With r²SCAN, we obtain for Rb$_2$KScAs$_2$O$_6$ in P$\bar{3}$m1 a theoretical density of 4.09 g/cm³, an energy relative to the most stable decomposition products of 5 meV atom⁻¹ and a cohesive energy of 4.58 eV per atom. Calculations on Mg$_2$ZnP$_2$ in P3m1 with r²SCAN yield an I$_{IR}$ of the most intense line of 752 km/mol per formula unit, a summed intensity of all IR-active modes per unit volume of 36.21 km/mol per Å³, a strength of the most intense infrared absorption line normalised to the summed strength of all lines of 23 % and a maximum phonon frequency ω$_{max}$ at the Gamma point (no NAC) of 363 cm-1. With r²SCAN, we obtain for YbOs$_2$Si$_2$ in I4/mmm a shear modulus of 83 GPa and an elastic modulus (E) of 213 GPa. With GGA-PBE, we obtain for pyrite-type SnO$_2$ in Pa$\bar{3}$ a formation energy from the elements of -1.5 eV per atom. Measurements on SnO2 (tetragonal, P42/mnm) find a formation enthalpy of -580.7 kJ/mol (298 K). With r2SCAN+rVV10, we obtain for CsRbMg$_2$Bi$_2$ in P4mm a volume per atom of 37 Å³ per atom. With r²SCAN, we obtain for TbNiAl2 in Cmcm a theoretical density of 6.34 g/cm³, an energy relative to the most stable decomposition products of -33 meV atom⁻¹ and a DOS at the Fermi level of 0.40 per eV per atom. With r2SCAN+U, we obtain for FeCrF$_6$ in R$\bar{3}$ a volume per atom of 12 Å³ per atom. Calculations on PdSc$_6$I$_{10}$ in P$\bar{1}$ with HSE yield a calculated minimum vertical gap between the valence and conduction bands of 1.02 eV. With HSE, we obtain for Hf$_2$N$_2$Se in P$\bar{3}$m1 a calculated minimum vertical gap between the valence and conduction bands of 2.83 eV, a theoretical density of 10.31 g/cm³ and an energy relative to the most stable decomposition products of 16 meV atom⁻¹. With r2SCAN+U, we obtain for manganite (MnO(OH)) a total magnetic moment per atom of 1.0 Bohr magnetons per atom. Calculations on Ruddlesden-Popper Sr$_3$Mn$_2$O$_7$ with r²SCAN yield a formation energy from the elements of -2.7 eV per atom. With r²SCAN, we obtain for Ba$_2$BeH$_6$ in C2 a volume per atom of 16 Å³ per atom. With G0W0 from r2SCAN (with r2SCAN's spin-orbit coupling added), we obtain for BaGaAlTe4 in P4/nbm a calculated lowest direct energy gap at the G0W0 level including spin–orbit interaction of 1.91 eV and a smallest vertical gap minus band gap by single-shot GW including spin-orbit effects of 0.00 eV. Calculations on β-YF3-type LuF$_3$ (no spin) with r²SCAN yield a shear modulus of 44.6 GPa and an elastic modulus (E) of 113 GPa. With r2SCAN+rVV10, we obtain for ZrSnS3 in Pnma a calculated band-gap energy of 1.1 eV. Experimentally, it has a band gap of 1.21 eV (powder, optical measurement). With r²SCAN, we obtain for TiNbCN in R3m a bulk modulus B$_0$ of 293 GPa.